Computed values

CsRb3S2 (P-4m2) by r²SCAN+D3(BJ) → ΔEf -1.3 eV atom⁻¹
trigonal Ir₆Co₂Fe (P3̄1m, trigonal) by optB86b-vdW (remark: not the ground state) → atomic volume 13 Å³ per atom
BaAgBiS3 (P21/m) by MS2 → theoretical band gap 1.2 eV
rhombohedral ZnGaInO₄ (R3m, rhombohedral) by DFT-r2SCAN → atomic volume 12 Å³ per atom
AgSb2Sn (P4mm) by DFT-PBEsol (remark: without LO-TO splitting) → top zone-centre optical mode 105 cm⁻¹
monoclinic NbCuO₃ (C2/m, monoclinic), (001) biaxial strain, ε = -2% by r²SCANh → theoretical min. direct gap 2.138 eV, strain-induced change in total energy 4.068 meV/atom, mean in-plane stress σ∥ (positive = tensile) -2.483 GPa; vs experiment: unstrained NbCuO3 (C2/m): smallest direct gap = 2.09 eV (powder, diffuse reflectance)
rhombohedral Zn₂RhCa (R3m, rhombohedral) by DFT-PBEsol → (ρλ)_avg over directions 14.08 10⁻¹⁶ Ω m², resistivity–mean free path product in the basal plane 11.69 10⁻¹⁶ Ω m², ρλ product along [001] 23.79 10⁻¹⁶ Ω m², νH 0.330, longitudinal wave velocity of the polycrystalline aggregate 4.067 km/s, speed of sound (shear waves, polycrystal) 2.050 km/s
tetragonal Tl₂ZnSiSe₄ (I4̄2m, tetragonal) by DFT-PBEsol → compression modulus 33 GPa
trigonal Mo₄NbV (P3̄m1, trigonal) by HSEsol → compression modulus 271 GPa
triclinic Ga₂Li₂SeSTe₂ (P1, triclinic) by PET-OMAD-S+D3(BJ) (machine-learned potential) → speed of sound (shear waves, polycrystal) 1.831 km/s, elastic-constant Debye temperature TD 212.2 K
monoclinic In₄As₃P (Cm, monoclinic) by DFT-PBEsol → frequency of the lowest Γ-point optical mode (negative values denote imaginary frequencies) 39.47 cm⁻¹
Au2InPd2Sb (P-4m2) by HISS → theoretical band gap 0.0 eV
Pt3TeSe5 (P3m1) by rVV10 → ΔEf -0.3 eV atom⁻¹
La2PdCuZn4 (Amm2) by DFT-r2SCAN → density of states within about 0.2 eV of the Fermi energy 0.414 states/eV per atom
orthorhombic Ba₂GeSe₄ (Ama2, orthorhombic), (001) biaxial strain, ε = -0.8% by DFT-PBEsol → low-frequency dielectric constant 12
cubic TiNH (F4̄3m, cubic), under +3% shear between [001] and [110] by TPSS → theoretical band gap 0.6 eV
Hf2Ta3MoC6 (P-3m1) by SevenNet-l3i5 (machine-learned potential) → atomic volume 12 Å³ per atom
hexagonal YSH (P6̄m2, hexagonal), (112̄0) biaxial strain, ε = -0.8% by DFT-PBEsol → strain-induced change in total energy 1.437 meV/atom, mean in-plane stress σ∥ (positive = tensile) -1.886 GPa
cubic AlRhIrMg (F4̄3m, cubic) by MS2 → ΔEf -0.7 eV atom⁻¹
AgHg2Ga (R3m) by DFT-HSE06 → theoretical band gap 0.0 eV
tetragonal Au₂Nb₂TaHf₃ (I4mm, tetragonal) by DFT-PBEsol → density of states within about 0.4 eV of the Fermi energy 0.915 states/eV per atom, Voigt–Reuss–Hill shear modulus 49.75 GPa, VRH Young's modulus 135.3 GPa, largest normal-mode wavenumber at the simulation cell's Brillouin-zone center 199.2 cm⁻¹, ΔH_mix relative to Ta₂NbAu (P4/mmm) and Hf₂NbAu (P4/mmm) -1.479 meV/atom, νH 0.360
tetragonal ZnCdMg₂Se₄ (P4̄m2, tetragonal), (110) biaxial strain, ε = +1% by DFT (LDA) → theoretical min. direct gap 1.301 eV
orthorhombic BiLi₄K₂Sb (Pmm2, orthorhombic), uniaxial [001] strain of -0.75% by DFT-HSE06 (remark: without LO-TO splitting) → top zone-centre optical mode 393 cm⁻¹
rhombohedral CuSr₂O₂Cl (R3̄m, rhombohedral) by WC (remark: doubtful: it includes the strain energy of another functional's geometry) → ΔEf -2.2 eV atom⁻¹